TiAl3-type Pd₃In (I4/mmm, No. 139), at 7.5 GPa | PBEsol | DOS within ~0.2 eV of EF: 0.421 states/eV per atom | average electron speed at the Fermi level: 6.228 10⁵ m/s
LuGaNb₂O₈ (Cm, No. 8) | r2SCAN+D3(BJ)-ATM | calculated band gap Eg: 3.77 eV
Pb₂AlNbO₆ (Fm3̄m, No. 225) | N12-SX | calculated band gap Eg: 3.84 eV
Mg₂SnSiN₄ (I4̄, No. 82) | HSE06 | calculated lowest direct bandgap: 3.713 eV
In₃Ga₃P₄As₂ (P3m1, No. 156) | HSE06 | calculated band gap Eg: 0.96 eV
Na₂LaScTe₄ (P2/m, No. 10) | r2SCAN | static εr: 17.3
TiNi₂Sn (Fm3̄m, No. 225) | rMS-RPBEl | formation energy: -0.50 eV/atom; vs measured: formation enthalpy -187 kJ/mol (298 K, direct reaction calorimetry)
ordered Ga₀.₄Al₀.₆N (R3m, No. 160) | PBEsol (remark: doubtful) | lattice thermal conductivity parallel to c (300 K): 54.52 W/(m·K)
Zr₂Nb₂SnGe (Cmcm, No. 63) | HSE06 | calculated band gap Eg: 0.00 eV
wurtzite-kesterite Ag₂ZnSnS₄ | HISS+SOC | calculated band gap Eg: 2.43 eV
ordered ZnS₀.₄Te₀.₆ (I4̄m2, No. 119) | SCAN+rVV10 | atomic volume: 24.2 Å^3/atom
BaAg₂Si₂ (I4/mmm, No. 139), -1% biaxial strain in the (110) plane | r2SCAN+SOC | calculated band gap Eg: 0.00 eV